BaV2O6·H2O in P212121; rev-vdW-DF2, Reuss's bound, as under hydrostatic pressure; B<sub>0</sub> 32 GPa
CoCO3 in R-3c; HSE06+D3, Reuss's bound, as under hydrostatic pressure (remark: D3 may have made this false); B<sub>0</sub> 130 GPa [experiment: bulk modulus 125 GPa]
chalcopyrite zinc silicon diphosphide in I-42d, no. 122; HSE06+D3; B<sub>0</sub> 101 GPa [experiment: bulk modulus 97.5 GPa (powder)]
orthorhombic CsPbBr3 in Pnma; rev-vdW-DF2 (remark: it relaxed far from the starting structure); B<sub>0</sub> 18 GPa [experiment: bulk modulus 15.5 GPa]
PdCrO2 in R-3m; BEEF-vdW, Reuss's bound, as under hydrostatic pressure; B<sub>0</sub> 149 GPa
fluorite cadmium difluoride in Fm-3m, no. 225; RPBE; B<sub>0</sub> 79 GPa [experiment: bulk modulus 100.53 GPa (fluorite, 295 K, isothermal, ultrasonic pulse)]
scheelite-type barium tungsten oxide; PET-OMat, Reuss's bound at 300 K, on a structure that the potential relaxed and DFT didn't; B<sub>0</sub> 50 GPa [experiment: bulk modulus 57 GPa]
schreibersite (triiron phosphide); PBE; B<sub>0</sub> 184 GPa [experiment: bulk modulus 159 GPa (tetragonal schreibersite, powder, 300 K, synchrotron X-ray diffraction in diamond anvil cell)]